[PET-OMat-S (machine-learned potential)] CoO (Cmc21) (remark: doubtful): volume = 12.3 Å^3/atom; vs experiment: CoO (Fm-3m): volume 9.71 Å³/atom (diffraction)
[MACE-MPA-0 (machine-learned potential)] WCo3PtFe3 (P-4m2): volume = 12.3 Å^3/atom
[PBEsol] Sn2Pb3Si3 (R3m): volume = 32.5 Å^3/atom
[SevenNet-0 (machine-learned potential)] ScInGa2O6 (P3m1), at 6 GPa: volume = 11.6 Å^3/atom
[r²SCAN] HfSnO4 (Cm): volume = 14.3 Å^3/atom
[PBE] Mo6IrAu (Pm-3): volume = 15.8 Å^3/atom
[vdW-DF-C09] Cd3Sn5Se8 (Fmm2): volume = 26.7 Å^3/atom
[PBE] LiAg3 (P63/mmc), +2% biaxial strain in the (0001) plane: volume = 17.6 Å^3/atom
[LDA] ZrSnSe4 (P-4m2): volume = 24.0 Å^3/atom
[PET-MAD-S 1.6 (machine-learned potential)] AuCu3Sn4 (C2), ε_biax = -0.5% in the (001) plane: volume = 19.7 Å^3/atom
[PBE+U] NiVBi2O8 (Imm2): volume = 12.6 Å^3/atom
[r²SCAN] AuSb4 (C2/c): volume = 27.9 Å^3/atom